(010)-oriented CaC2-II surface (space group C2/c), 4.1 Å film
functional: PBE
VBM depth below vacuum: 5.83 eV

(010)-oriented monoclinic Ge3SSeTe surface (space group Cm), 10.0 Å film
functional: HSE06@PBE
VBM depth below vacuum: 5.22 eV

WMoAl10 (space group P312), neutral Mo-on-Al antisite (site 5 of 5), 36-atom cell
functional: PBE
average outward relaxation of the first-neighbor shell around the defect: -0.019 Å
largest displacement magnitude among host-lattice atoms: 0.035 Å

tetragonal NbAs (space group I4_1md)
functional: PBEsol
length of lattice vector a: 3.441 Å
lattice constant c: 11.58 Å
observed: a = 3.452, c = 11.68 Å (NbAs type)

Si4N4SeO (space group Cm), neutral Si vacancy (4-fold site), 30-atom cell
functional: PBEsol
average outward relaxation of the first-neighbor shell around the defect: 0.138 Å
largest displacement magnitude among host-lattice atoms: 0.381 Å

Hf4Se5S3, sheet
functional: LDA
electron affinity (EA): 5.34 eV

trigonal Al5InN6 (space group P31m)
functional: r2SCAN
volume per atom: 11.1 Å3/atom

orthorhombic InGaAlAs3 (space group Imm2)
functional: LDA
reciprocal of the direction-averaged inverse hole effective mass: 0.065 m₀

orthorhombic MoGeSi (space group Pnma), neutral H interstitial (H_i), 24-atom cell
functional: PBEsol
largest displacement magnitude among host-lattice atoms: 0.191 Å

(10-10)-oriented hexagonal InGaO3 surface (space group P6_3/mmc), 5.8 Å film
functional: PBEsol+D3(BJ)
electron affinity (EA): 5.11 eV

monoclinic HfZrS2Te2 (space group Pm), sheet, 2 layers
functional: PBE+D3(BJ)
density of states N(E) averaged over approximately E_F ± 0.2 eV: 0.200 states/eV per atom

GeSiO4 (space group P21), neutral O vacancy (site 4 of 4), 24-atom cell, from the pure elements
functional: LDA
remark: doubtful: it includes the strain energy of another functional's geometry
ΔE_f: 3.34 eV

orthorhombic SnGeO4 (space group Cmmm), neutral Sn vacancy (V_Sn), 24-atom cell, from the pure elements
functional: SevenNet-l3i5+D3(BJ) (machine-learned potential)
ΔE_f: 11.05 eV

4H-SnS2 (space group P63mc), sheet, 1 layer
functional: LDA
VBM depth below vacuum: 6.88 eV
observed: SnS2 (P-3m1): ionisation energy = 6.44 eV (single crystal, 300 K, slight surface contamination, possible band bending, XPS)

Hf3ZrSe4Te3S, sheet
functional: HSEsol
remark: doubtful: the step to a band edge, which was taken from another method's bands, may not hold here
electron affinity (EA): 5.03 eV

orthorhombic GaSBr (space group Pmmn), sheet, 2 layers
functional: rev-vdW-DF2
VBM depth below vacuum: 6.56 eV

trigonal CdZnSe2 (space group P3m1)
functional: revPBE+D3(BJ)
electron band mass: 0.08 m₀

orthorhombic Na2CdSiO4 (space group C222_1), neutral He interstitial (He_i), 32-atom cell, from the pure elements
functional: PBEsol
ΔE_f: 0.49 eV

Sn3S2Se4 (space group Cm), sheet, 1 layer
functional: HSE06@PBE
remark: doubtful
electron affinity (EA): 4.94 eV

Mg2Y Laves phase
functional: PBEsol
density of states N(E) averaged over approximately E_F ± 0.4 eV: 1.097 states/eV per atom

(010)-oriented monoclinic PtNiGe2 surface (space group P2_1/m), 7.3 Å film
functional: LDA
density of states N(E) averaged over approximately E_F ± 0.2 eV: 0.518 states/eV per atom

(111)-oriented fluorite-type CoSi2 surface, 15.3 Å film
functional: PW91
density of states N(E) averaged over approximately E_F ± 0.2 eV: 0.456 states/eV per atom

rhombohedral KNaI2 (space group R-3m), neutral K vacancy (V_K), 28-atom cell, from the pure elements
functional: LDA
remark: doubtful: it includes the strain energy of another functional's geometry
ΔE_f: 4.29 eV

(110)-oriented B2 CoAl surface (space group Pm-3m), 8.0 Å film
functional: LDA
remark: doubtful: it includes the strain energy of another functional's geometry
E_surf: 2.56 J/m²

orthorhombic NbPS (space group Immm)
functional: PET-OMAD-S (machine-learned potential)
volume per atom: 15.8 Å3/atom
observed: volume = 16.08 Å³/atom (diffraction)

monoclinic YCl3 (space group C2/m), sheet, 2 layers
functional: r2SCAN+D3(BJ)
VBM depth below vacuum: 8.65 eV

(110)-oriented orthorhombic NiCu3 surface (space group Pmmm), 6.2 Å film
functional: PBE
electron work function: 4.87 eV

zincblende GaP (space group F-43m), neutral antisite Ga on the P sublattice (Ga_P), 32-atom cell
functional: PBEsol
remark: doubtful: the moment doesn't fit the electron count, so bands are partly filled on this k-mesh
net μ_spin per cell: 0.889 Bohr magnetons
largest atomic spin magnetic moment: 0.087 Bohr magnetons

ZrPCl (space group P3m1), O substituting for Cl, under +2.4% of biaxial strain in the (0001) plane, 1 in 9
functional: r2SCAN
remark: doubtful: it includes the strain energy of another functional's geometry
energy of substitution: -0.20 eV

(0001)-oriented 4H hexagonal Ag surface, 4.8 Å film
functional: r2SCAN
remark: doubtful: it includes the strain energy of another functional's geometry
E_surf: 0.91 J/m²
observed: Ag (Fm-3m): mean surface energy = 1.14 J/m²

tetragonal SnGe (space group I-4m2), substitutional As on the Ge site (As_Ge), under +1.5% of biaxial strain in the (001) plane, 12.5% As
functional: r2SCAN
density of states N(E) averaged over approximately E_F ± 0.4 eV: 0.167 states/eV per atom

Ge2SiH, sheet, with Cl for the outermost H
functional: WC
VBM depth below vacuum: 5.57 eV